DFT results

DFT-r2SCAN predicts that a configurationally random alloy of Ba$_{1.5}$Sr$_{0.5}$Nb$_5$O$_9$ [No. 123] has an atomic volume of 13 Å³/atom.
DFT-r2SCAN predicts that Bi$_2$Ag$_4$O$_5$ [No. 52] has an atomic volume of 17 Å³/atom. Experimentally, it has a volume of 16.22 Å³/atom (diffraction).
DFT-r2SCAN gives kesterite SnZnCu$_2$Se$_4$ [No. 82] an atomic volume of 23 Å³/atom. As measured, SnZnCu2Se4 (I-42m) has a volume of 22.93 Å³/atom (diffraction).
r2SCAN+rVV10 predicts that a configurationally random alloy of SnS$_{1.889}$Te$_{0.111}$ [No. 164] has an atomic volume of 24 Å³/atom.